Calculated properties

LaCuBi2 (space group P4/nmm) by r²SCAN+rVV10, from the Fermi surface -> mean plasma frequency 5.00 eV
hexagonal Nd3HfSb5 (space group #193) by r²SCAN+rVV10, from the Fermi surface -> mean plasma frequency 3.24 eV
orthorhombic Li3Ba2BiTe3 (space group #25) by r²SCAN+rVV10, from the Fermi surface -> mean plasma frequency 3.86 eV
trigonal HfNb3GaC3 (space group #156) by r²SCAN, from the Fermi surface -> mean plasma frequency 1.18 eV
tetragonal MgPd2Sn2 (space group #115) by r²SCAN, from the Fermi surface -> mean plasma frequency 6.13 eV
cubic TiNbRe2 (space group #225) by r²SCAN, from the Fermi surface -> mean plasma frequency 6.77 eV
rhombohedral Ti5Ru7Sb3 (space group #160) by r²SCAN, from the Fermi surface -> mean plasma frequency 1.35 eV
monoclinic Mo8P5 (space group #6) by r²SCAN, from the Fermi surface -> mean plasma frequency 2.92 eV
tetragonal Rh2FeGe (space group #139) by r²SCAN, from the Fermi surface -> mean plasma frequency 5.22 eV
hexagonal FeCoAs (space group #189) by r²SCAN, from the Fermi surface -> mean plasma frequency 1.09 eV
Sc3P (space group Pnma) by PBE, from the Fermi surface -> mean plasma frequency 1.15 eV
monoclinic Pd4AuBi2 (space group #12) by r²SCAN+rVV10, from the Fermi surface -> mean plasma frequency 4.38 eV
LaOs2Si2 (space group I4/mmm) by r²SCAN, from the Fermi surface -> mean plasma frequency 4.23 eV
orthorhombic TiNiB (space group #63) by r²SCAN, from the Fermi surface -> mean plasma frequency 4.35 eV
trigonal ZrTeI (space group #156) by r²SCAN, from the Fermi surface -> mean plasma frequency 3.62 eV
trigonal MnNiAs2 (space group #164) by r²SCAN, from the Fermi surface -> mean plasma frequency 4.60 eV
SrIn4PbTe2 (space group Cmcm) by r²SCAN+rVV10, from the Fermi surface -> mean plasma frequency 4.33 eV
1T-PdTe2 by r²SCAN, from the Fermi surface -> mean plasma frequency 5.73 eV; vs measured: plasma energy = 4.5 eV (roughly, in the basal plane, at a low temperature, from the optical conductivity's spectral weight, on a single crystal)
monoclinic La6Ge2I5Br2 (space group #12) by r²SCAN+rVV10, from the Fermi surface -> mean plasma frequency 1.72 eV
Heusler Ru2MnSi (space group Fm-3m) by r²SCAN, from the Fermi surface -> mean plasma frequency 3.88 eV
YCoGe2 (space group Cmcm) by r²SCAN, from the Fermi surface -> mean plasma frequency 4.62 eV
1T-TiTe2 (space group #164) by r²SCAN+D4, from the Fermi surface -> mean plasma frequency 2.59 eV
Y2RuGe2 (space group C2/m) by r²SCAN, from the Fermi surface -> mean plasma frequency 1.98 eV
hexagonal Th5Sn3 (space group #193) by r²SCAN, from the Fermi surface -> mean plasma frequency 2.68 eV